Q: What does r²SCAN give for SrAs2O6 (space group P63/mcm) (at a temperature of 300 K)?
A: The phonon thermal conductivity is 15 W m-1 K-1, the kL (no isotope scattering) is 15 W m-1 K-1, the lattice thermal conductivity at a grain size of 100 nm is 9.6 W m-1 K-1, the phonon thermal diffusivity is 6.5 mm²/s, the constant-volume heat capacity is 2.33 MJ/(m³ K) and the specific-heat-weighted anharmonic phonon linewidth in percent of frequency is 0.91.

Task: estimate the r²SCAN result for Na2ZnGe2S6 (space group Cc) (at a temperature of 300 K).
Answer: phonon thermal conductivity 0.69 W m-1 K-1, kL (no isotope scattering) 0.70 W m-1 K-1, lattice thermal conductivity at a grain size of 100 nm 0.60 W m-1 K-1, phonon thermal diffusivity 0.43 mm²/s, constant-volume heat capacity 1.60 MJ/(m³ K) and specific-heat-weighted anharmonic phonon linewidth in percent of frequency 5.7

As measured, Ru2TiGe (Fm-3m) has a thermal conductivity of 11.2 W/(m K) (polycrystal, 300 K, less the electrons' part, PPMS thermal transport).
Q: What does r²SCAN give for Ru2TiGe (space group Fm-3m) (at a temperature of 300 K)?
A: The phonon thermal conductivity is 26 W m-1 K-1, the kL (no isotope scattering) is 34 W m-1 K-1, the lattice thermal conductivity at a grain size of 100 nm is 19 W m-1 K-1, the phonon thermal diffusivity is 9.5 mm²/s, the constant-volume heat capacity is 2.76 MJ/(m³ K) and the specific-heat-weighted anharmonic phonon linewidth in percent of frequency is 0.28.

Task: estimate the r²SCAN+U result for columbite-type NiV2O6 (at a temperature of 300 K).
Answer: κ_lat (a axis) 5.6 W m-1 K-1, lattice thermal conductivity along the b axis 4.9 W m-1 K-1 and c-axis lattice thermal conductivity 7.7 W m-1 K-1

Task: estimate the r²SCAN+rVV10 result for ZnMnCr4Te8 (space group F-43m) (at a temperature of 300 K).
Answer: phonon thermal conductivity 8.2 W m-1 K-1, kL (no isotope scattering) 8.4 W m-1 K-1, lattice thermal conductivity at a grain size of 100 nm 3.6 W m-1 K-1, phonon thermal diffusivity 5.5 mm²/s, constant-volume heat capacity 1.49 MJ/(m³ K) and specific-heat-weighted anharmonic phonon linewidth in percent of frequency 0.91

Q: What does r²SCAN give for ThGeO4 (space group I41/amd) (at a temperature of 600 K)?
A: The phonon thermal conductivity is 5.5 W m-1 K-1, the kL (no isotope scattering) is 5.5 W m-1 K-1, the lattice thermal conductivity at a grain size of 100 nm is 4.0 W m-1 K-1, the phonon thermal diffusivity is 2.1 mm²/s, the constant-volume heat capacity is 2.65 MJ/(m³ K) and the specific-heat-weighted anharmonic phonon linewidth in percent of frequency is 2.9.

Task: estimate the r²SCAN+rVV10 result for PdSeO3 (space group P21/m) (at a temperature of 300 K).
Answer: κ_lat (a axis) 12 W m-1 K-1, lattice thermal conductivity along the b axis 11 W m-1 K-1 and c-axis lattice thermal conductivity 3.3 W m-1 K-1

Task: estimate the r²SCAN result for ZnV2Te2O10 (space group P-1) (at a temperature of 300 K).
Answer: κ_lat (a axis) 2.4 W m-1 K-1, lattice thermal conductivity along the b axis 3.7 W m-1 K-1 and c-axis lattice thermal conductivity 2.6 W m-1 K-1

Measurements on BaSe3 (P-421m) find a thermal conductivity of 1.07 W/(m K) (polycrystal, 295 K, total thermal conductivity of a semiconductor).
Q: What does r²SCAN+rVV10 give for BaSe3 (space group Pc) (at a temperature of 300 K)?
A: The κ_lat (a axis) is 0.51 W m-1 K-1, the lattice thermal conductivity along the b axis is 0.47 W m-1 K-1 and the c-axis lattice thermal conductivity is 0.46 W m-1 K-1.

Q: What does r²SCAN+U give for Ca2AlVO5 (space group Cm) (at 300 K)?
A: The phonon thermal conductivity is 3.9 W m-1 K-1, the kL (no isotope scattering) is 3.9 W m-1 K-1, the lattice thermal conductivity at a grain size of 100 nm is 3.2 W m-1 K-1, the phonon thermal diffusivity is 1.5 mm²/s, the constant-volume heat capacity is 2.62 MJ/(m³ K) and the specific-heat-weighted anharmonic phonon linewidth in percent of frequency is 2.4.

Task: estimate the r²SCAN result for Sr2SnO4 (space group P42/ncm) (at a temperature of 300 K).
Answer: κ_lat (a axis) 2.8 W m-1 K-1, lattice thermal conductivity along the b axis 2.8 W m-1 K-1 and c-axis lattice thermal conductivity 1.6 W m-1 K-1

Task: estimate the r²SCAN result for SrMg3Si2 (space group C2/m) (at a temperature of 600 K) (remark: metallic, and in good metals electrons carry most of the heat; the lattice part leaves out scattering by electrons, so may be too high).
Answer: κ_lat (a axis) 1.2 W m-1 K-1, lattice thermal conductivity along the b axis 1.4 W m-1 K-1 and c-axis lattice thermal conductivity 1.1 W m-1 K-1

Q: What does r²SCAN give for Zn(IO3)2 (space group P21) (at a temperature of 600 K)?
A: The phonon thermal conductivity is 1.0 W m-1 K-1, the kL (no isotope scattering) is 1.0 W m-1 K-1, the lattice thermal conductivity at a grain size of 100 nm is 0.98 W m-1 K-1, the phonon thermal diffusivity is 0.41 mm²/s, the constant-volume heat capacity is 2.58 MJ/(m³ K) and the specific-heat-weighted anharmonic phonon linewidth in percent of frequency is 7.4.

Q: What does r²SCAN give for Ru2ZrGe (space group Fm-3m) (at 600 K)?
A: The phonon thermal conductivity is 9.0 W m-1 K-1, the kL (no isotope scattering) is 9.8 W m-1 K-1, the lattice thermal conductivity at a grain size of 100 nm is 7.4 W m-1 K-1, the phonon thermal diffusivity is 3.3 mm²/s, the constant-volume heat capacity is 2.68 MJ/(m³ K) and the specific-heat-weighted anharmonic phonon linewidth in percent of frequency is 0.88.

Q: What does r²SCAN+U give for MgNi2O4 (space group I41/amd) (at 600 K)?
A: The κ_lat (a axis) is 11 W m-1 K-1, the lattice thermal conductivity along the b axis is 11 W m-1 K-1 and the c-axis lattice thermal conductivity is 8.3 W m-1 K-1.

Task: estimate the r²SCAN+U result for Ba4LaMn3O12 (space group R-3m) (at a temperature of 300 K) (remark: metallic, and in good metals electrons carry most of the heat; the lattice part leaves out scattering by electrons, so may be too high).
Answer: phonon thermal conductivity 1.3 W m-1 K-1, kL (no isotope scattering) 1.3 W m-1 K-1, lattice thermal conductivity at a grain size of 100 nm 1.2 W m-1 K-1, phonon thermal diffusivity 0.55 mm²/s, constant-volume heat capacity 2.34 MJ/(m³ K) and specific-heat-weighted anharmonic phonon linewidth in percent of frequency 4.2